ordered MoTe₀.₅S₁.₅ [P3m1], start: HSE06 by GW (G₀W₀@HSE06) → calculated band gap 0.64 eV
In₂Te [P3̄m1] by r²SCAN+rVV10 → bulk modulus 32 GPa
Ga₃Ir₂La [Cmcm] by r²SCAN, from the elastic constants → longitudinal sound speed of a polycrystal 4.24 km/s, shear sound speed of a polycrystal 2.08 km/s, Debye temperature from the elastic constants 260 K
SeI3 [C2/m] by optB86b-vdW → calculated band gap 1.04 eV
ZrPbO₄ [P2/c] by HSE06 hybrid DFT → calculated least direct gap 3.45 eV
ScSbTe₃ [Pnma] by HSE06 hybrid DFT → calculated least direct gap 1.18 eV
ordered CdSe₀.₈S₀.₂ [P3m1] by G0W0 with spin-orbit coupling → calculated band gap 1.68 eV
V₂ZrO₆ [Cm] by r²SCAN+U → calculated least direct gap 1.24 eV
V₄Mn₃CaO₁₂ (1 1 0) [Im3̄] by r2SCAN meta-GGA → surface energy 1.35 J/m2
VMg₂Cl₆ [C2/m] by r²SCAN+U+rVV10 → largest atomic moment 2.50 μB, lead of parallel spins over the best other order -1 meV per magnetic atom
MgAl10O16 [Cm] by diffusion Monte Carlo on cohesion (with LDA's fixed nodes) → cohesive energy by diffusion Monte Carlo 6.33 eV per atom
GaPtTi₆ [Pm3̄] by r2SCAN meta-GGA → calculated band gap 0.00 eV
V2GeC [P63/mmc] by r2SCAN meta-GGA → density 6.60 g/cm³, energy above competing phases -20 meV/atom, cohesive energy 5.75 eV/atom, states at Fermi level 0.62 per eV per atom; vs expt.: density = 6.5 g/cm³
YPaO4 [I41/amd] by r2SCAN meta-GGA → shear modulus 88 GPa, Young's modulus 232 GPa
Mn₄TmSi₂ [Cmmm] by r2SCAN meta-GGA → bulk modulus 102 GPa
BeGaPSe [R3m] by r2SCAN meta-GGA → density 4.13 g/cm³, energy above competing phases 48 meV/atom, cohesive energy 3.82 eV/atom
ordered Hg₀.₂₅Zn₀.₇₅Te [I4̄2m] by G₀W₀@HSE06 → least direct gap by G0W0 from HSE06 1.89 eV, excess of the least direct gap over the band gap by G0W0 from HSE06 0.00 eV
Sr₅B₃O₉I [C222₁] by PBE0 → volume 15.5 Å³/atom
D023 MnPd3 [I4/mmm] by r2SCAN meta-GGA → volume 14.9 Å³/atom; vs expt.: volume = 14.83 Å³/atom (diffraction)
CaB₄O₆F₂ [P1̄] by HSE06 hybrid DFT → calculated band gap 7.93 eV
NbCu₂KS₄ (0 1 0) [Ama2] by r²SCAN+rVV10 → surface energy 0.22 J/m2
Ag₂RbI₃ [Cmcm] by r2SCAN meta-GGA → electronic permittivity by r2SCAN 3.91
BiPbLa₃Br₂ [P3m1], spin-unpolarized by r²SCAN+rVV10 → density 6.09 g/cm³, cohesive energy 4.50 eV/atom
Ag₃PS₄ (silver thiophosphate) [Pmn2₁] by derived from r²SCAN and from the RPA on the volume (on r²SCAN's orbitals) → shrinkage by the RPA 1.4 %
Ga₃IrEu₂ [Cm] by r2SCAN meta-GGA → density 9.07 g/cm³, energy above competing phases 54 meV/atom, cohesive energy 3.97 eV/atom, states at Fermi level 0.86 per eV per atom
GeSiS₃ [P2₁/c] by HSE06+D3 → polycrystalline Poisson's ratio 0.256
CdSbP [C2] by r²SCAN+rVV10 → net moment 0.00 μB/atom
VTiC [I4̄2d] by r2SCAN meta-GGA → density 5.11 g/cm³, energy above competing phases 69 meV/atom, cohesive energy 6.28 eV/atom, states at Fermi level 0.44 per eV per atom
FeSi₂ (iron disilicide) [Cmce], start: r²SCAN by GW (G₀W₀@r²SCAN) → calculated band gap 1.02 eV; vs expt.: band gap = 0.81 eV (beta (orthorhombic), single crystal, 70 K, optical transmission)
SiAs₄Te₈ [F4̄3m] by r²SCAN+rVV10 → shear modulus 9 GPa, Young's modulus 26 GPa
Ti6MnRu5 [Immm], (112) surface, no spin by r2SCAN meta-GGA → work function 3.90 eV
L12-ordered Pt₃Co by r²SCAN+DMFT at 600 K with a fixed double counting, paramagnetic → paramagnet's gap by DMFT 0.0 eV